Computed values

formula; space group; case; functional; average volume per atom [Å^3/atom]; measured
intermetallic Nb5Fe; P4/mmm; -; MEAM (force field); 16.8; -
CsPN2; Fd-3m; -; DFT-PBEsol; 13.7; -
SrMgPdSnGe; C2221; -; r2SCAN+rVV10; 22.7; -
CdGa2GeAs4; I-42m; -; DFT-PBEsol; 23.8; -
NbCoSi (niobium cobalt silicide); P-62m; -; AM05; 13.0; -
Sr2CdO3; Immm; -; DFT-r2SCAN; 16.3; -
Cu2CdSnS2Se2; Fmm2; -; DFT-HSE06; 23.1; -
intermetallic AuInSn2; P4/mmm; -; PET-OMat-S (machine-learned potential); 25.1; -
ordered Mg1.5Zn0.5SiO4; Cm; -; DFT-r2SCAN; 8.7; -
CdHgZn2Te2Se2; Cm; -; Stillinger-Weber (force field); 28.1; -
Zn3Al; I4/mmm; -; DFT-PBEsol; 14.8; -
Hf2ZnN (hafnium zinc nitride); R-3m; -; DFT-r2SCAN; 15.4; -
La2NSeF; C2/m; -; r2SCAN+SOC; 22.1; -
LaNb2Ru3; P4/mmm; -; DFT-PBEsol; 17.5; -
TiOs2Ge (titanium osmium germanide); Fm-3m; -; DFT-PBEsol; 13.9; -
V3Ru; Fm-3m; -; PET-MAD-S 1.6 (machine-learned potential); 13.3; -
Y2O2Se; P-3m1; +1.2% biaxial strain in the (0001) plane; DFT (LDA); 16.7; -
intermetallic Ti2HfBi; P4/mmm; -; MS-B86bl; 20.0; -
TaGaSeCl4; C2; -; r2SCAN+rVV10; 26.2; -
Ti2Co; I4/mcm; -; DFT-PBEsol; 14.3; Ti2Co (Fd-3m): volume = 12.70 Å³/atom (diffraction)
AgAlTe2 (silver aluminum telluride); P42/m; -; WC; 33.1; AgAlTe2 (I-42d): volume = 29.31 Å³/atom (diffraction)
LaIr; R-3m; -; DFT-r2SCAN; 30.9; -
Ga4NAs2P; R3m; -; PET-OMat-S (machine-learned potential); 19.9; -
GaBP2; P3m1; +0.8% biaxial strain in the (10-10) plane; PET-OMAD-S (machine-learned potential); 15.7; -
intermetallic Sc2Ir; I4/mmm; -; DFT (LDA); 18.9; -
intermetallic PdCu2Ag; P4/mmm; -; DFT (LDA); 13.0; -
Hf2ZnGa; Fm-3m; -; vdW-DF3-opt2; 17.7; -
ordered GaP0.2As0.4Sb0.4; Imm2; -; DFT-HSE06; 24.7; -
Ba2Pb2SbSe2Br; I4/mmm; -; DFT-PBEsol; 34.5; -
BaAg2Si2 (barium silver silicide); I4/mmm; -; BEEF-vdW; 22.4; -
cubic Hf3N4; I-43d; +3% uniaxial strain along [110]; DFT-r2SCAN; 10.9; unstrained Hf3N4 (I-43d): volume = 10.75 Å³/atom (diffraction)
intermetallic SrAlSn3; I4mm; -; DFT-PBEsol; 28.1; -